Simulation summary

GaNbTiC (P-6m2), neutral Ti antisite on the Nb site, 32-atom cell, from the pure elements by optB88-vdW (remark: doubtful: it includes the strain energy of another functional's geometry) → E_f -0.50 eV
A15 AuTa3 by DFT-PBEsol → V/N 17.4 A^3/atom; vs measured: volume = 17.78 Å³/atom (diffraction)
Zr2Hf3Ge3 (P6_3/mcm), substitutional In impurity at the Ge site, 1 in 12 by r2SCAN+SOC (remark: doubtful: it includes the strain energy of another functional's geometry) → substitution energy 1.57 eV
Ga5In2P7 (Cm), substitutional Hf impurity at the In site (site 2 of 2), 1 in 4 by r2SCAN+rVV10 → cell spin magnetic moment 0.918 μB, largest atomic spin magnetic moment 0.301 μB
HfTaVSi6 (P2), Ga substituting for Si (next to 1 Hf, 5 Si, 1 Ta and 3 V), 1 in 24 by DFT (r2SCAN) → electronic density of states near the Fermi level (within about 0.4 eV) 0.277 states/eV per atom
Pd3AuBi6Sb2 (R-3) by DFT (r2SCAN) → formation enthalpy -0.17 eV/atom
PbAg2Br4 (C2/m), (110) face, 8.5 Å film by HSE03 → CBM depth below vacuum 3.17 eV
ordered Cd0.25Zn0.75O (P2_1), substitutional As impurity at the O site (site 1 of 4), 1 in 16 by DFT-PBEsol → cell spin magnetic moment 1.074 μB, largest atomic spin magnetic moment 0.282 μB
PtBi2Se (R-3m), (11-20) surface, 5.9 Å film by HISS (remark: doubtful: it includes the strain energy of another functional's geometry) → γ_surf 0.57 J/m^2
Fe6YSi6 (P6/mmm) by PET-OMat-S (machine-learned potential) → lowest zone-centre optic mode frequency (negative when imaginary) 134.8 cm⁻¹
WYN3 (C2/c) by DFT (r2SCAN) → a 11.01 Å, b-axis length 9.484 Å, cell length c 6.244 Å, ρ 6.878 g cm⁻³, avg. NN distance rNN 1.925 Å, cell angle beta (conventional cell) 111.2 °
GaIn4As2Sb3 (I-4m2), (100) face, 4.4 Å film by AM05 → computed direct gap Eg,dir 0.535 eV
Mn3Nb2Ta (P4/mmm), (110) face, 4.3 Å film by DFT (r2SCAN) → net magnetization 0.82 μB/atom
SnGaBaSb3 (P2_1/m), (010) face, 4.5 Å film by DFT-PBEsol → CBM depth below vacuum 3.35 eV
In4SSeTe4 (Cm) by DFT (r2SCAN) → electronic density of states near the Fermi level (within about 0.4 eV) 0.198 states/eV per atom
LiVSi2O6 (C2/c), (001) surface, 7.4 Å film by DFT (r2SCAN) → avg. NN distance rNN 1.673 Å, slab thickness d between the centres of the outermost atoms 6.693 Å, minimum interatomic distance 1.564 Å